PET-MAD-S 1.6+D3(BJ) (machine-learned potential) run on Mg2GeSiN4 [Pc, monoclinic] finished: ΔEf = -1.1 eV per atom
GFN1-xTB (tight binding) run on TiSe [P6_3/mmc, hexagonal], neutral boron at an interstitial site, periodic cell with 36 atoms finished: DOS within ~0.4 eV of EF = 3.149 states/eV per atom
vdW-DF run on vacancy-ordered double perovskite Rb2PdCl6 [Fm-3m], (111) surface, 17.1 Å film finished: theoretical minimum direct energy gap = 1.254 eV
DFT-r2SCAN run on rock-salt AgBr, (001) facet, 5.8 Å thick (remark: doubtful: it includes the strain energy of another functional's geometry) finished: surface energy per unit area = 0.2 J/m^2
PBEsol+D3(BJ) run on monoclinic KO3Cl, (010) facet, 8.4 Å thick finished: surface energy per unit area = 0.4 J/m^2
PBE+D3(BJ) run on BiSb3SeTe5 [Cm], Sn substituting for Bi, 1 in 4 finished: unit-cell parameter a = 7.346 angstrom, lattice constant b = 4.241 angstrom, lattice constant c = 19.90 angstrom, mean distance between the dopant and its 6 nearest neighbours = 3.095 angstrom, atomic volume change ΔΩ/Ω0 = -0.860 %
DFT-r2SCAN run on AlLiGe [F-43m, cubic], arsenic substitutional on germanium, sublattice concentration 1/16 finished: DOS within ~0.4 eV of EF = 0.090 states/eV per atom
DFT-PBE run on PtSeTe [P3m1], (11-20) surface, 7.8 Å film finished: DOS within ~0.2 eV of EF = 0.668 states/eV per atom
DFT (LDA) run on NiCo3Si4 [R3, rhombohedral], neutral nickel vacancy, vs. pure elements, 32 atoms/cell (remark: doubtful: it includes the strain energy of another functional's geometry) finished: defect formation enthalpy ΔHf = 1.4 eV
WC run on ScAuO2 [P6_3/mmc, hexagonal], (10-10) facet, 11.2 Å thick finished: valence band maximum below the vacuum level = 5.3 eV
WC run on Zn4MgTe5 [R3m, rhombohedral], (11-20) facet, 4.3 Å thick finished: theoretical minimum direct energy gap = 2.316 eV
DFT (LDA) run on NiPt2CoSi4 [Pm, monoclinic] finished: DOS within ~0.4 eV of EF = 0.268 states/eV per atom
DFT-PBEsol run on Ti3SnO8 [P3m1, trigonal] (remark: doubtful) finished: ΔEf = -2.6 eV per atom
DFT-HSE06 run on Sn2W [P6_222, hexagonal], (0001) facet, 7.5 Å thick finished: workfunction = 4.2 eV
PBE+D3(BJ) run on Sb2SeTe2 [R3m, rhombohedral] finished: cell volume per atom = 30 Å³/atom; vs observed: Sb2SeTe2 (R-3m): volume 30.32 Å³/atom (302 K, diffraction)
DFT-r2SCAN run on HfSrSe6, neutral antisite hafnium on the strontium sublattice in a sheet, periodic cell with 32 atoms finished: DOS within ~0.4 eV of EF = 0.209 states/eV per atom
WC run on InGa2N3 [Cmc21], (100) surface, 5.0 Å film finished: electron affinity χ = 4.7 eV
DFT-PBE run on dhcp Al, substitutional boron dopant (site 2 of 2), sublattice concentration 1/36 finished: substitution energy = 2.0 eV
DFT-PBE run on Al2NiRu [P4/mmm, tetragonal] finished: cell volume per atom = 13 Å³/atom
DFT-PBEsol run on ThCd3, (0001) film, about 10 Å thick, with Zn for the outermost Cd (remark: doubtful) finished: DOS within ~0.2 eV of EF = 0.629 states/eV per atom
DFT-PBE run on Zr2PbSi [Pmn21] (remark: without LO-TO splitting) finished: ω_max(Γ) = 324 cm-1
PET-OMat-S (machine-learned potential) run on Mg3Ni18Pt2B6 [Immm], close pair finished: energy of the pair relative to the two isolated defects = 0.202 eV
WC run on Bi2Se3 [Pnma, orthorhombic], (100) facet, 17.5 Å thick finished: valence band maximum below the vacuum level = 5.3 eV
r2SCAN+D3(BJ) run on Mo4SSe7 [Pm], neutral S-on-Se antisite (site 4 of 7), 24-atom cell, from the pure elements finished: defect formation enthalpy ΔHf = -0.4 eV
DFT-HSE06 run on Sn2Pb3S5 [C2/m, monoclinic], (010) facet, 8.4 Å thick finished: theoretical band gap = 1.7 eV
RPBE run on BiGaNi2 [Pmc2_1, orthorhombic], (010) facet, 18.0 Å thick finished: workfunction = 3.9 eV
DFT-PBE run on TaScGe4 [F222, orthorhombic], (110) facet, 4.5 Å thick finished: workfunction = 4.1 eV
DFT-PBE run on MoSi2-type FeAl2 [I4/mmm], (100) surface, 4.5 Å film (remark: doubtful) finished: workfunction = 4.2 eV
DFT-PBEsol run on In3GaP2As2 [Cm], (010) surface, 4.2 Å film finished: ⟨dNN⟩ = 2.433 angstrom, geometric slab thickness excluding atomic radii = 2.719 angstrom, shortest interatomic distance = 2.330 angstrom
rSCAN run on Mg4I5Br3 [Cm, monoclinic], nanosheet, 2-layer finished: electron affinity χ = 2.5 eV
rev-vdW-DF2 run on GeC [P6_3/mmc, hexagonal], nanosheet, layer count 1 finished: electron affinity χ = 3.0 eV
RPBE+D3 run on LiAlSi [P4/nmm] finished: DOS within ~0.4 eV of EF = 0.164 states/eV per atom